First-principles data

At the HSE06 hybrid DFT level, BaSnV2O8 in #147 shows a theoretical band gap of 4.95 eV.
According to HSE06 hybrid DFT, Sr2PtCl8 in #12 has a theoretical band gap of 2.96 eV.
At the r2SCAN+U level, Na3MoF6 in #14 shows a theoretical band gap of 4.38 eV.
According to r2SCAN+U+rVV10, Rb4NiSbCl12 in #65 has a theoretical band gap of 0.28 eV.
According to r2SCAN meta-GGA, MgZr5Sn3 in P63/mcm has a theoretical band gap of 0.00 eV.
In the lab, YVO3 (orthorhombic distorted perovskite, Pnma) shows a band gap of 1.6 eV (single crystal, spectroscopic ellipsometry). According to HSE06 hybrid DFT, YVO3 in #74 has a theoretical band gap of 2.61 eV.
At the HSE06 hybrid DFT level, Fe2NiRuP2 in #26 shows a theoretical band gap of 0.00 eV.
At the HSE06 hybrid DFT level, Ba3AuAs in #12 shows a theoretical band gap of 0.00 eV.
At the HSE06 hybrid DFT level, Sr2BiFeO6 in #14 shows a theoretical band gap of 1.94 eV.
According to HSE06 hybrid DFT, CaCr2O4 in Pnma has a theoretical band gap of 4.67 eV.
According to r2SCAN meta-GGA, Re6RhPt in #187 has a theoretical band gap of 0.00 eV.
At the HSE06 hybrid DFT level, CuInTeO6 in #102 shows a theoretical band gap of 1.98 eV.